{"compound": "Cd2ZnSe3", "space_group": "I-4m2", "system": "-2% isotropic strain within the (001) plane", "method": "PBE0@PBE", "calculated smallest direct gap [eV]": 2.145, "experiment": "unstrained Cd2ZnSe3 (alloy, P63mc): band gap = 1.99 eV (295 K, photoluminescence)"}
{"compound": "Sr3MgPtO6", "space_group": "R-3c", "method": "MACE-MPA-0 (machine-learned potential)", "average volume per atom [Å³/atom]": 14.0, "experiment": "volume = 13.56 Å³/atom (293 K, diffraction)"}
{"compound": "Mo2SeS3", "system": "sheet, +2.4% uniaxial strain along a shortest lattice vector, other dimensions held", "method": "PBEsol", "remark": "doubtful", "ionisation energy [eV]": 5.58}
{"compound": "CuInW2O8", "space_group": "P2", "system": "+1% uniaxial strain along [001]", "method": "r2SCAN", "remark": "doubtful", "mh* (harmonic average over directions) [mₑ]": 2.779}
{"compound": "MoSe2", "system": "isolated sheet, biaxially strained in plane by +1.5%", "method": "HSE06", "calculated band-gap energy [eV]": 1.72}
{"compound": "K4Mn3ZnF12", "space_group": "Im-3m", "method": "r2SCAN", "maximum local spin moment [μ_B]": 4.610}
{"compound": "AuPd2Ge", "space_group": "Fm-3m", "method": "PBEsol", "E_form [eV atom⁻¹]": -0.24}
{"compound": "Mo5B2Si", "space_group": "I4/mcm", "method": "r2SCAN", "average DOS within approximately ±0.4 eV of the Fermi level [states/eV per atom]": 0.591}
{"compound": "Pb3HgO4", "space_group": "P4/mmm", "method": "rVV10", "average volume per atom [Å³/atom]": 17.7}
{"compound": "InBr3", "system": "isolated sheet", "method": "PBEsol", "conduction-band effective mass [mₑ]": 0.58}
{"compound": "Hf2Ti2N3", "space_group": "R3m", "method": "PBEsol", "average DOS within approximately ±0.2 eV of the Fermi level [states/eV per atom]": 0.616, "spin polarisation of the electronic states near the Fermi level [%]": 0.66, "maximum local spin moment [μ_B]": 0.117}
{"compound": "FeCo2NiB4", "space_group": "Pm", "system": "under an applied pressure of 8 GPa", "method": "PBE", "length of lattice vector a [Å]": 3.904, "unit cell dimension b [Å]": 3.028, "c-axis length [Å]": 5.158, "crystallographic density Dx [g cm⁻³]": 7.506, "average nearest-neighbor distance [Å]": 1.946, "shortest Fe nearest-neighbour distance [Å]": 2.071}
{"compound": "LuSc3AlN5", "space_group": "R3m", "method": "PBE", "remark": "doubtful", "c-axis length [Å]": 38.73}
{"compound": "CoPdNi2Ge4", "space_group": "Pm", "method": "SevenNet-0 (machine-learned potential)", "bulk modulus [GPa]": 134}
{"compound": "CaGa4O7", "space_group": "C2/c", "method": "PET-MAD-S 1.6 (machine-learned potential)", "average volume per atom [Å³/atom]": 13.5, "experiment": "volume = 13.36 Å³/atom (diffraction)"}
{"compound": "GeSi5", "space_group": "P3m1", "system": "[0001] axis strained uniaxially by +1%", "method": "Tersoff (force field)", "average volume per atom [Å³/atom]": 20.6}
{"compound": "NiO", "system": "isolated sheet, biaxially strained in plane by +1%", "method": "PET-OMat-S (machine-learned potential)", "ΔE vs. the undeformed cell [meV per atom]": 3.348, "average in-plane stress (tensile positive) [N/m]": 1.385}
{"compound": "GeSb2Te4", "space_group": "R3m", "method": "PET-MAD-S 1.6 (machine-learned potential)", "remark": "doubtful: it includes the strain energy of another functional's geometry", "E_form [eV atom⁻¹]": -0.10, "experiment": "GeSb2Te4 (phase not stated): formation enthalpy = -0.136 eV/atom"}
{"compound": "Sr2ScNbO6", "space_group": "I4/m", "system": "[100] axis strained uniaxially by -1.5%", "method": "WC", "remark": "doubtful", "mh* (harmonic average over directions) [mₑ]": 2.185}
{"compound": "Pt4SeS7", "system": "isolated sheet, biaxially strained in plane by +1%", "method": "GFN1-xTB (tight binding)", "conduction-band effective mass [mₑ]": 0.73}
{"compound": "CoPtGeSi", "space_group": "Pmn21", "method": "MACE-MPA-0 (machine-learned potential)", "average volume per atom [Å³/atom]": 14.3}
{"compound": "smithsonite (ZnCO3)", "space_group": "R-3c", "system": "+1.6% biaxial strain in the (0001) plane", "method": "LDA", "conduction-band effective mass [mₑ]": 0.66}
{"compound": "Sc3Al2BN6", "space_group": "P3m1", "method": "rSCAN", "mh* (harmonic average over directions) [mₑ]": 1.811}
{"compound": "WMoP2As2", "space_group": "Cm", "method": "PBEsol", "E_form [eV atom⁻¹]": -0.34}
{"compound": "FeMn3", "space_group": "Pm-3m", "method": "PET-OMat-S (machine-learned potential)", "frequency of the lowest Γ-point optical mode (negative values denote imaginary frequencies) [cm⁻¹]": 178.2}
{"compound": "NbMnCoAl", "space_group": "F-43m", "system": "-0.5% isotropic strain within the (001) plane", "method": "MACE-MPA-0 (machine-learned potential)", "frequency of the lowest Γ-point optical mode (negative values denote imaginary frequencies) [cm⁻¹]": 212.5}
{"compound": "La2NF2Br", "space_group": "P-6m2", "system": "at the lattice parameters of Y2NF2Br", "method": "LDA", "calculated band-gap energy [eV]": 2.33}
{"compound": "C", "space_group": "R-3m", "system": "+2.4% biaxial strain in the (0001) plane, other dimensions held", "method": "GFN1-xTB (tight binding)", "calculated band-gap energy [eV]": 0.00, "experiment": "unstrained C (diamond, Fd-3m): band gap = 5.45 eV (298 K)"}
{"compound": "L10 CoPt", "space_group": "P4/mmm", "method": "RPBE", "magnetic moment [μB/atom]": 1.15, "experiment": "net moment = 1.2 μB/atom"}
{"compound": "PdFe5", "space_group": "P-6m2", "method": "PBE", "remark": "doubtful", "crystallographic density Dx [g cm⁻³]": 9.234, "average nearest-neighbor distance [Å]": 2.450, "length of lattice vector a [Å]": 2.557, "c-axis length [Å]": 12.25, "mean bond length between the Fe site and its 12 nearest neighbours [Å]": 2.521}
{"compound": "SnWO5", "space_group": "I4mm", "system": "at the lattice parameters of TiWO5", "method": "r2SCAN", "remark": "doubtful", "conduction-band effective mass [mₑ]": 1.09}
{"compound": "Sc6YN7", "space_group": "R-3m", "method": "PET-OMAD-S+D3(BJ) (machine-learned potential)", "frequency of the lowest Γ-point optical mode (negative values denote imaginary frequencies) [cm⁻¹]": 96.26}